- CuInBi (space group P63mc): DFT (PBEsol) lowest optical phonon at the zone centre (negative if imaginary) 39.90 cm⁻¹
- AsNaS2 (space group Pm), lattice fixed to that of NaSbS2: B1WC computed band gap 1.12 eV [observed: unstrained AsNaS2 (P21/c): band gap = 2.23 eV]
- AlCu2InS4 (space group I-42m): HISS elastic Debye temperature 349.9 K
- BaCuGaPd (space group R3m), (0001) biaxial strain, ε = -1.5%: hybrid DFT (HSE06) density of states within about 0.2 eV of the Fermi level 0.569 states/eV per atom, mean Fermi velocity 5.730 10⁵ m/s, mean in-plane stress, positive in tension -2.359 GPa
- Ta2TiW3 (space group Cmm2): DFT (PBEsol) volume 16.3 Å³ per atom
- O (oxygen) (space group Cmcm): B1WC computed smallest direct gap 2.406 eV
- B2BaMgO5 (space group C2), (100) biaxial strain, ε = -1%: SevenNet-0+D3(BJ) (machine-learned potential) lowest optical phonon at the zone centre (negative if imaginary) 113.0 cm⁻¹
- AuFrSe (space group Cmcm): r2SCAN+D3(BJ)-ATM mean electron effective mass 0.27 electron masses
- Mo4TaTi (space group Cmmm): DFT (PBEsol) bulk modulus 236 GPa
- Na2Ba (space group P63/mmc): DFT-LDA volume 40.2 Å³ per atom [observed: volume = 47.33 Å³/atom (diffraction)]
- MnMoV2 (space group F-43m): hybrid DFT (HSE06) formation energy 0.31 eV per atom
- wurtzite beryllium monosulfide, external pressure of 3 GPa: SCAN+rVV10 computed smallest direct gap 5.639 eV
- NiAs-type PtSn (space group P63/mmc): PET-OMAD-S (machine-learned potential) lowest optical phonon at the zone centre (negative if imaginary) 79.75 cm⁻¹
- InGa5N6 (space group P3m1): BLYP+D3 computed band gap 0.95 eV
- PbSnSSe (space group Pmm2): optB88-vdW formation energy -0.66 eV per atom
- Au4PdSn (space group C2/m): r2SCAN+SOC density of states within about 0.2 eV of the Fermi level 0.328 states/eV per atom
- Pt2S3Se3Ti (space group Cm), (001) biaxial strain, ε = -0.75%: PBEsol+DMFT largest lasting moment of a d shell in the paramagnet 0.000 μB, largest instantaneous moment of a d shell 1.476 μB
- AsBiOSr4 (space group I4mm), lattice fixed to that of Sr4PBiO: DFT (PBEsol) (remark: doubtful) static dielectric constant 21.4
- TiAl3 (space group Pmmm): SCAN density of states within about 0.2 eV of the Fermi level 0.493 states/eV per atom
- SrAlSn3 (space group I4mm): DFT (PBEsol) lattice constant a 5.285 Å, lattice constant c 10.05 Å, density 5.573 g/cm³, mean distance to the nearest neighbour 2.905 Å
- Ag2SeTe2 (space group C2/m): DFT (r2SCAN) lowest optical phonon at the zone centre (negative if imaginary) 42.50 cm⁻¹
- C4Si2TiV (space group P3m1): DFT (PBEsol) shear modulus (Hill average) 71.09 GPa, Young's modulus (Hill average) 191.1 GPa, elastic constant C11 370.0 GPa, elastic constant C12 128.7 GPa, elastic constant C13 117.1 GPa, elastic constant C33 368.3 GPa
- BeTe (beryllium telluride) (space group F-43m), (110) biaxial strain, ε = +1.2%: DFT (r2SCAN) volume 23.1 Å³ per atom
- SiTiY (space group P4/nmm): PBEsol+DMFT largest lasting moment of a d shell in the paramagnet 0.324 μB, largest instantaneous moment of a d shell 1.657 μB, mass enhancement of the quasiparticles 1.214